Computed values

Within r²SCAN, Ti$_{6}$HfN$_{7}$ in I4/mmm, No. 139 (+2% biaxial strain in the (001) plane, other dimensions held) is found to have an average nearest-neighbor distance ⟨d$_{NN}$⟩ of 2.109 Å, a shortest Hf–neighbor distance in the first coordination shell of 2.189 Å and a longest Hf bond length in the first coordination shell of 2.211 Å. wurtzite gallium mononitride (at 10 GPa) was studied in GGA-PBE, where its lattice parameter a equals 3.163 Å, its length of lattice vector c equals 5.154 Å, its mass density equals 6.226 g/cm3, its average nearest-neighbor distance ⟨d$_{NN}$⟩ equals 1.934 Å, its shortest N–neighbor distance in the first coordination shell equals 1.934 Å and its longest N bond length in the first coordination shell equals 1.941 Å. Measurements on GaN (wurtzite, P63mc) at ambient pressure find a = 3.189, c = 5.185 Å (298 K) and a density of 6.095 g/cm³ (300 K). Within DFT-LDA, B2 RuTi (at 1.5 GPa) is found to have a V/N of 13.7 Å³ per atom. In experiments on RuTi (Pm-3m) at ambient pressure, the volume is 14.42 Å³/atom (diffraction). Within DFT-LDA, AlBiSc$_{2}$O$_{6}$ in R3, No. 146 (on the lattice of Sc2InAlO6) is found to have an average nearest-neighbor distance ⟨d$_{NN}$⟩ of 1.951 Å and a ⟨d$_{NN}$⟩ (Bi site, 6-fold coordination) of 2.352 Å. Within DFT-LDA, manganese disulphide in Pa$\bar{3}$, No. 205 is found to have a spin polarisation of the electronic states near the Fermi level of -92.02 % and a largest on-site spin moment of 1.003 Bohr magnetons. Experimentally, MnS2 (pyrite, Pa-3) has an ordered moment of 5 μB (for Mn). Ag2NiSn in Fm-3m (on the lattice of Cu2NiSn) was studied in DFT-LDA, where its net magnetic moment μ equals 0.00 μ_B/atom. double perovskite caesium silver antimony chloride in Fm$\bar{3}$m, No. 225 was studied in GGA-PBEsol, where its calculated band gap equals 1.28 eV. ordered AlTe₀.₂₅Se₀.₂₅S₀.₅ in P3m1 was studied in optB88-vdW, where its hole effective mass (harmonic mean over directions) equals 0.319 mₑ. Within GGA-PBE, Hg$_{4}$MgO$_{5}$ in R3m, No. 160 is found to have an E$_{form}$ of -0.61 eV/atom. Within PET-MAD-S 1.6 (machine-learned potential), Al$_{3}$Ga$_{2}$P$_{2}$As$_{3}$ in R3m, No. 160 is found to have a V/N of 21.9 Å³ per atom. Within SCAN, Zn$_{2}$CaP$_{2}$ in P$\bar{3}$m1, No. 164 is found to have a calculated minimum vertical band gap of 1.393 eV. Within MACE-MPA-0 (machine-learned potential), CrMoN2 in P4/mmm is found to have a single-crystal elastic constant C11 of 242.7 GPa, a single-crystal elastic constant C12 of 263.9 GPa, a single-crystal elastic constant C13 of 72.21 GPa, a single-crystal elastic constant C33 of 439.8 GPa and a single-crystal elastic constant C44 of -9.89 GPa. Within HSE06+D3(BJ), SnMg$_{4}$GeSi$_{2}$N$_{8}$ in P1, No. 1 is found to have a calculated minimum vertical band gap of 4.205 eV. RuTiO$_{3}$ in R3c, No. 161 was studied in RPBE (remark: doubtful: it includes the strain energy of another functional's geometry), where its E$_{form}$ equals -1.77 eV/atom. VNaS$_{2}$ in R3m, No. 160 was studied in GGA-PBEsol, where its E$_{form}$ equals -1.03 eV/atom. Within PET-OMat-S (machine-learned potential), BiLi$_{2}$SbO$_{6}$ in P4/m, No. 83 is found to have a bulk modulus K of 117 GPa.